DFT results

1. Bi3SbSe3Te3 (space group Pm): PBE+D3(BJ) (remark: without LO-TO splitting) highest zone-center phonon frequency 168 cm⁻¹
2. α-quartz SiO2 (space group P3221): HSE06@PBE calculated smallest direct gap 8.151 eV [measured: SiO2 (P42/mnm): optical gap 8.75 eV (single crystal, 290 K, optical absorption threshold)]
3. ZrMnNi2 (space group Pm), lattice parameters set to ZrTiNi2 values: DFT-PBEsol calculated band gap 0.00 eV
4. Ba2SbTaO6 (space group Fm-3m): DFT (LDA) mean electron effective mass 0.74 electron masses
5. Hf2TiO6 (space group P-3m1): HSE03 calculated smallest direct gap 3.376 eV
6. Sn2SbVO6 (space group Pmm2): DFT-HSE06 calculated band gap 0.00 eV
7. KC (space group F-43m): TPSS (remark: doubtful: it includes the strain energy of another functional's geometry) energy relative to the I41/acd structure 2897 meV/atom
8. K2HgSnBr6 (space group P4/mmm): MACE-MPA-0 (machine-learned potential) volume 37.5 Å³ per atom
9. In3GaP3Sb (space group Pmm2), +3.38% shear deformation between [001] and [100]: DFT-HSE06 calculated band gap 0.57 eV
10. Ru3Ir2Co (space group C2/m), biaxial ε∥ = +0.5%, (100) plane: DFT-PBEsol calculated band gap 0.00 eV
11. TaW2Mo (space group F-43m): PBE+SOC volume 16.4 Å³ per atom
12. wurtzite GaAs: DFT-PBE elastic constant C44 31.93 GPa